Crystal, Space group, Case, Method, Remark, Result, experiment
orthorhombic TaB, Cmcm, ε_biax = -0.5% in the (001) plane, r²SCAN, -, "DOS near E_F (about ±0.2 eV) 0.194 states/eV per atom; average electron speed at the Fermi level 6.936 10⁵ m/s; ΔE vs. the undeformed cell 1.170 meV atom⁻¹; average in-plane normal stress (+ tensile, − compressive) -3.223 GPa", -
SrBiPO6, P312, -, GGA-PBEsol, -, electron effective mass m* 0.45 m₀, -
triclinic RbCrSnSe4, P1, -, optB88-vdW, -, net spin moment 0.41 Bohr magnetons per atom, -
La2AlLuO6, Pm, +1% uniaxial strain along [001], HSE06@PBE, -, theoretical minimum direct energy gap 5.168 eV, -
MgTaPtAu, I-4m2, -, GGA-PBEsol, -, DOS near E_F (about ±0.4 eV) 0.575 states/eV per atom, -
Pt3Cu4, R3m, -1% biaxial strain in the (0001) plane, MEAM (force field), -, "ΔE vs. the undeformed cell 2.592 meV atom⁻¹; average in-plane normal stress (+ tensile, − compressive) -3.151 GPa", -
Sb3Te4, R-3m, -, HSE06+D3(BJ), doubtful, DOS near E_F (about ±0.2 eV) 0.393 states/eV per atom, -
monoclinic SrPb2SnTe3S, Pm, uniaxial strain ∥ [100]: -2%, B3LYP, -, theoretical band gap 1.49 eV, -
La2YIn3S6, C2/m, +1.5% biaxial strain in the (010) plane, WC, -, hole conductivity effective mass (directional harmonic mean) 0.361 m₀, -
rhombohedral KTlCa2Br6, R3, same cell size and shape as KTlPb2Br6, HSE, -, theoretical minimum direct energy gap 5.248 eV; 50th-percentile optical transition energy 8.905 eV, -
tetragonal Sc3Ni2Ag, P4/mmm, ε_biax = -1.2% in the (100) plane, r²SCAN, -, "DOS near E_F (about ±0.2 eV) 0.670 states/eV per atom; ΔE vs. the undeformed cell 2.198 meV atom⁻¹; average in-plane normal stress (+ tensile, − compressive) -1.673 GPa", -
trigonal Hg3Zn3Se4Te2, P3m1, uniaxial strain ∥ [0001]: -1.5%, GGA-PBEsol, -, ΔE vs. the undeformed cell 1.453 meV atom⁻¹; uniaxial tensile stress (negative in compression) -1.076 GPa, -
tetragonal Ti5Fe4Au, P4/mmm, -, SevenNet-0 (machine-learned potential), without LO-TO splitting, ω_max(Γ) 281 1/cm, -
BaNbF6, Fm-3m, -, PET-MAD-S 1.6 (machine-learned potential), without LO-TO splitting, ω_max(Γ) 620 1/cm, -
monoclinic Lu4AlSiNO8, P21/c, -, BLYP, -, electron effective mass m* 0.45 m₀, -
tetragonal YbTaO4, I41/amd, -, DD-r2SCANH, 4f levels left out, theoretical band gap 7.10 eV, -
Ni5In2Pb, I4/mmm, -, GGA-PBEsol, -, theoretical band gap 0.00 eV, -
monoclinic C4H21NO6, P21/m, 1 GPa, r2SCAN+D3(BJ), doubtful: two programs disagree under rVV10, mean atomic volume 7.2 Å3/atom, "C4H21NO6 (P21/m) at ambient pressure: volume 8.33 Å³/atom (150 K, diffraction)"
monoclinic KAg2AuS2, C2/c, -, r²SCAN, -, mean atomic volume 27.0 Å3/atom, -
orthorhombic MgAl2Se4, Ima2, C2 ordered phase, GGA-PBEsol, -, longitudinal wave speed c_L in a polycrystal 4.253 km/s; S-wave velocity of the polycrystalline material 2.303 km/s; θ_D from the mean sound velocity 263.0 K, -
RaAg2SiS4, I222, on the lattice of RaAg2SiSe4, mBEEF, -, hole conductivity effective mass (directional harmonic mean) 0.592 m₀, -
monoclinic PNO2F6, C2/m, 2 GPa, DD-PBE0, -, theoretical band gap 9.76 eV, -
cubic AuIn2, Fm-3m, "+3.6% shear, axes [001] and [110]", r2SCAN+SOC, -, theoretical band gap 0.00 eV, "unstrained AuIn2 (Fm-3m): band gap 0 eV (a metal, no gap)"
hexagonal Ba2PdNiSb2, P-6m2, -, rev-vdW-DF2, doubtful: it includes the strain energy of another functional's geometry, E_f -0.77 eV per atom, -
tetragonal CaMnIrGe2, I-4m2, -, HISS, -, net spin moment 0.70 Bohr magnetons per atom, -
orthorhombic C10H6As4Te4, Fmmm, -, SCAN+rVV10, -, hole conductivity effective mass (directional harmonic mean) 0.827 m₀, -
orthorhombic W3SiC, Cmcm, -, r2SCAN-L, -, theoretical band gap 0.00 eV, -
monoclinic Ni3Ag7, C2/m, -, r²SCAN, -, ρ 10.18 g/cm³; average nearest-neighbour interatomic distance 2.701 Å; cell parameter a 14.20 Å; lattice parameter b 3.921 Å; unit-cell parameter c 5.580 Å; conventional-cell β 102.1 °, -
orthorhombic MgZnPI, Pmm2, -, r²SCAN, -, E_f -0.68 eV per atom, -
RbNaMnH6, F-43m, on the lattice of KNaMnH6, TASK, -, electron effective mass m* 0.79 m₀, -
monoclinic CsIBr6, C2/m, -, GGA-PBEsol, doubtful, electron effective mass m* 0.23 m₀, -
KNp2Te6, Immm, +1% biaxial strain in the (001) plane, GGA-PBEsol, -, "DOS near E_F (about ±0.2 eV) 1.750 states/eV per atom; spin polarization near the Fermi level 91.27 %; ΔE vs. the undeformed cell 1.622 meV atom⁻¹; average in-plane normal stress (+ tensile, − compressive) 0.866 GPa", -